- distrontium iridium tetroxide (Sr2IrO4) (space group I4/mmm, No. 139), P = 6 GPa: DFT (PBE) mean atomic volume 13.7 A^3/atom; vs measured: Sr2IrO4 (I41/acd) at ambient pressure: volume 13.89 Å³/atom (diffraction)
- Fe4CoPt5 (space group P4/mmm): PET-OMat-S (machine-learned potential) ΔE_f -0.21 eV/atom
- Ag (space group Fm-3m): SevenNet-l3i5 (machine-learned potential) mean atomic volume 18.1 A^3/atom; vs measured: volume 16.87 Å³/atom (diffraction)
- Bi3Se4 (space group R-3m, No. 166): PBE+D3(BJ) mean atomic volume 28.3 A^3/atom; vs measured: volume 29.67 Å³/atom (diffraction)